Computed values

At the r²SCAN level, LiCa₃OsO₆ [R3̄c, rhombohedral] shows a bulk modulus of 112 GPa. According to r²SCAN, rock-salt ZrN has an enthalpy of formation of -1.94 eV per atom. In experiments on it, the formation enthalpy is -368.4 kJ/mol (298 K). At the r²SCAN level, Cu3PSe2S2 [Cmm2] (no spin) shows a calculated energy band gap of 0.59 eV. At the r²SCAN level, Be₈Al₈MoSi₇N₂₄ [P1, triclinic] (remark: the magnetic order is undecided) shows a maximum local moment m_max of 0.91 Bohr magnetons, a saturation magnetization of 0.05 T and a lowest energy among non-FM spin configurations, referenced to FM of 0.0 meV per magnetic atom. At the r²SCAN level, the (201) surface of PrPdSn [Pnma] shows a workfunction of 3.32 eV. At the HSE level, CaMg₂Bi₂ [P3̄m1, trigonal] shows a V/N of 30.1 Å³ per atom. In experiments on it, the volume is 29.57 Å³/atom (173 K, diffraction). At the r²SCAN+U level, LiTi4VO8 [C2/m] (remark: the magnetic order is undecided) shows a magnetic moment per atom of 0.07 μB per atom. According to r²SCAN+rVV10, SrPdIn [Pnma, orthorhombic] has a bulk modulus of 62 GPa. At the r²SCAN for the defects, against the other code's G0W0 band edges level, beta-Bi₂Ti₄O₁₁ shows a p-type doping limit above the G0W0 VBM of 1.68 eV and a depth of the n-type pinning level below the G₀W₀ quasiparticle CBM of 0.65 eV. At the r²SCAN+rVV10 level, antiperovskite Ca₃PbO shows a shear modulus G of 52 GPa and a Young's modulus E of 121 GPa. According to r²SCAN, Ag₁₆InAl₇B₈O₃₂ [I4̄, tetragonal] (temperature: 300, carriers: holes, doping: 19) has a hole drift mobility along the second-best axis at room temperature from AMSET of 0.0 cm²/(V s), a POP share of the total hole scattering rate at room temperature (pure crystal) of 82 %, an inverse hole lifetime due to polar phonons in the impurity-free crystal at room temperature of 178.5 per ps, a hole mobility at p = 10¹⁹ cm⁻³ and 300 K (AMSET) of 1 cm²/(V s), an electrical conductivity σ computed with AMSET for 10¹⁹ cm⁻³ hole doping at room temperature of 1 S/cm and a doping-optimised p-type AMSET power factor along the most favourable axis at room temperature of 1.4 μW/(cm K²). At the r²SCAN level, a (100) slab of Nb₃Ru₅B₂ [P4/mbm, tetragonal] (remark: on the Nb side of (100), O next to Nb, H to Nb and Ru) shows a H₂O dissociation barrier relative to the adsorbed molecule at the r2SCAN level of 0.21 eV, a r2SCAN final-state (FS) energy of H₂O split into neighbouring adsorbates of -2.55 eV and a r2SCAN transition-state energy for H₂O dissociation of -0.854 eV. According to r²SCAN, a (210) slab of Mn₂VAl [Fm3̄m, cubic] has a surface energy γ of 2.06 J m-2. According to r²SCAN, the Heᵢ defect in Sc₂Ru₁₂P₇ [P6̄, hexagonal] (remark: in a cell of 42 atoms) has a binding energy of an extra helium atom to the host lattice of -2.59 eV and a relaxation volume Ω_rel of an interstitial helium atom of 6.4 Å³. At the r²SCAN+rVV10 level, Sc5SbSe4 [Immm] shows a V/N of 21.2 Å³ per atom. At the the study of adsorption in HSE06 (starting from r²SCAN's structures) level, a (001) slab of HfGeO₄ [I4₁/a, tetragonal] shows a HSE06 adsorption energy of H₂O of -0.83 eV, a HSE06 adsorption energy of NH₃ of -0.92 eV and an E_ads(H₂O) − E_ads(NH₃) (HSE06) of 0.09 eV.